Simulation summary

Formula & Symmetry & Case & Method & Volume per atom [Å3/atom] & experiment \\
\hline
ordered Ga$_{0.5}$Al$_{0.5}$P & P-4m2 & - & GFN1-xTB (tight binding) & 21.9 & - \\
rock-salt TiC & Fm-3m & - & r2SCAN & 10.1 & volume = 10.13 Å³/atom (diffraction) \\
Heusler LuNi$_{2}$Sn & Fm-3m & - & LDA & 15.1 & volume = 15.97 Å³/atom (diffraction) \\
MgZnO2 & P4/mmm & +1.2% biaxial strain in the (001) plane & PET-OMat-S (machine-learned potential) & 10.1 & - \\
Al & - & 6 GPa & r2SCAN & 15.1 & Al (Fm-3m) at ambient pressure: volume = 16.41 Å³/atom (diffraction) \\
1T-SnS$_{2}$ & - & - & LDA & 21.6 & - \\
SbCuS2 & P3m1 & - & PET-MAD-S 1.6 (machine-learned potential) & 20.5 & SbCuS2 (Pnma): volume = 20.69 Å³/atom (diffraction) \\
CsBi$_{2}$ & Fd-3m & - & PBEsol & 37.0 & - \\
ordered Ge$_{0.5}$Si$_{0.5}$C & P-4m2 & +1% strain applied along the [001] axis & vdW-DF-cx & 11.4 & - \\
sphalerite-type CdSe & - & +1% (001) biaxial strain & bond-order (force field) & 27.8 & unstrained CdSe (P63mc): volume = 28.05 Å³/atom (diffraction) \\
layered LiRhO$_{2}$ & - & -3% (0001) biaxial strain & PET-OMAD-S (machine-learned potential) & 9.0 & - \\
CaGe$_{2}$ & I4/mmm & - & MACE-MPA-0 (machine-learned potential) & 25.0 & - \\
zinc-blende ZnS & F-43m & +1.6% biaxial strain in the (001) plane & rev-vdW-DF2 & 20.1 & unstrained ZnS (F-43m): volume = 20.51 Å³/atom (diffraction) \\
K$_{2}$IF & P4/mmm & - & PBE & 36.6 & - \\
GaBP$_{2}$ & P-4m2 & - & PBEsol & 15.4 & - \\
SrMgO2 & P4/mmm & - & r2SCAN & 14.0 & - \\
δ-TiH2 & Fm-3m & - & PBEsol & 7.0 & volume = 7.25 Å³/atom (diffraction) \\
YNi2 & Fd-3m & - & PBE & 15.5 & volume = 15.43 Å³/atom (diffraction) \\
Y2AsP & P4/mmm & - & PBEsol & 22.9 & - \\
hcp Y & P63/mmc & +1.5% biaxial strain in the (11-20) plane & r2SCAN & 34.2 & unstrained Y (P63/mmc): volume = 33.01 Å³/atom (diffraction) \\
antifluorite K2Se & Fm-3m & - & r2SCAN & 37.8 & volume = 37.69 Å³/atom (diffraction) \\
Pt$_{2}$Cu & P-3m1 & - & EAM (force field) & 13.7 & - \\
tetragonal PbTiO3 & P4mm & - & LDA & 12.0 & volume = 12.62 Å³/atom (298 K, diffraction) \\
Sc$_{4}$S$_{3}$N & Pm-3m & - & PET-OMAD-S (machine-learned potential) & 15.5 & - \\
ordered Si$_{0.5}$Ge$_{0.25}$Sn$_{0.25}$ & Fmm2 & -1.5% strain applied along the [010] axis & r2SCAN & 25.2 & - \\
FeB-type ZrSi & - & - & PBEsol & 17.3 & volume = 17.41 Å³/atom (diffraction) \\
B2 CoAl & - & +0.8% (001) biaxial strain & PBEsol & 11.4 & - \\
antifluorite K$_{2}$S & - & 6 GPa & PBE+D3 & 27.7 & K2S (Fm-3m) at ambient pressure: volume = 33.65 Å³/atom (diffraction) \\
AgAl & Pmmn & - & PBE & 16.9 & AgAl (R-3m): volume = 17.18 Å³/atom (diffraction) \\
BaTiF$_{6}$ & R-3m & - & PET-OMAD-S (machine-learned potential) & 14.2 & - \\
B$_{2}$NAs & P-4m2 & -1% (001) biaxial strain & r2SCAN+rVV10 & 9.4 & - \\
wurtzite GeC & P6$_{3}$mc & 4.5 GPa & TPSS & 11.6 & - \\